r2SCAN predicts that MnCu2Ga (P4/mmm) (remark: not the ground state) has a magnetic moment per atom of 0.90 Bohr magnetons per atom.
PBEsol predicts that rhombohedral AuGeAs (R3m, rhombohedral) has an average volume per atom of 23.9 Å3/atom.
PBEsol+D3(BJ) predicts that tetragonal InAgTe2 (I-42d, tetragonal) (uniaxial strain ∥ [110]: +2.25%) has a strain energy per atom of 1.961 meV atom⁻¹ and a uniaxial stress (tension positive) of 0.878 GPa.
PBEsol predicts that Mg8Ir2MnCu (P422) (remark: not the ground state) has a formation energy per atom of -0.12 eV/atom.
PBEsol predicts that Pd6AgAu3Sb2 (Cm) has a crystallographic density Dx of 13.38 g/cm3, an average distance from each atom to its closest neighbor of 2.768 Å, a cell parameter a of 8.361 Å, a unit cell dimension b of 7.594 Å, a lattice parameter c of 6.525 Å and a lattice parameter β (conventional cell) of 108.7 degrees.
PBEsol predicts that tetragonal FeCa2O2F2 (I4/mmm, tetragonal) (remark: doubtful) has a stiffness matrix element C44 of 41.61 GPa, a ν_VRH of 0.247, a speed of sound (longitudinal, polycrystalline) of 6.606 km s⁻¹, a shear sound speed (polycrystalline) of 3.829 km s⁻¹ and a θD^el of 549.5 K.
PBEsol predicts that trigonal Ni2HfAs2 (P-3m1, trigonal) has a wavenumber of the lowest-lying optical phonon at the Brillouin zone centre (negative if imaginary) of 89.43 cm⁻¹.
PBEsol gives monoclinic ordered LiInS1.5Se0.5 (C2, monoclinic) a wavenumber of the lowest-lying optical phonon at the Brillouin zone centre (negative if imaginary) of 74.24 cm⁻¹, an average high-frequency dielectric constant of 5.383 and an isotropically averaged refractive index n(λ → ∞) of 2.320.
PBEsol predicts that hexagonal HgBaO2 (P63/mmc, hexagonal) has an average volume per atom of 23.3 Å3/atom. Experimentally, HgBaO2 (P6322) has a volume of 20.59 Å³/atom (diffraction).
vdW-DF gives δ-SnAu (P63/mmc, hexagonal) (remark: without LO-TO splitting) an ω_max(Γ) of 129 cm⁻¹.
rVV10 gives Ba2AuSb (P4/mmm) (remark: doubtful: it includes the strain energy of another functional's geometry) an energy difference ΔE with respect to the Fm-3m phase of 85.43 meV atom⁻¹.
HISS+SOC gives tetragonal HfBa2S4 (I4/mmm, tetragonal) (ε_biax = -1.5% in the (001) plane) a theoretical Eg of 2.02 eV.
r2SCAN gives tetragonal TiCs2Br5I (I4mm, tetragonal) (ε_biax = -0.5% in the (110) plane) a theoretical Eg of 1.37 eV.
PBEsol gives tetragonal Cd2Ru (I4/mcm, tetragonal) (fixed RuSn2 cell) a basal-plane ρλ of 10.09 10⁻¹⁶ Ω m² and a c-axis resistivity scaling figure of merit (ρ0λ) of 13.33 10⁻¹⁶ Ω m².
HSEsol predicts that LaZn2P2 (I4/mmm) (on the lattice of LaCu2P2) (remark: without LO-TO splitting) has an ω_max(Γ) of 325 cm⁻¹.
HSE06 gives trigonal In2Zr3Lu (P-3m1, trigonal) an average DOS within approximately ±0.2 eV of the Fermi level of 0.670 states/eV per atom, a polycrystalline shear modulus in the Voigt-Reuss-Hill approximation of 49.71 GPa, a VRH Young's modulus of 126.0 GPa, a stiffness matrix element C11 of 169.6 GPa, a stiffness matrix element C12 of 85.03 GPa and a stiffness matrix element C13 of 38.19 GPa.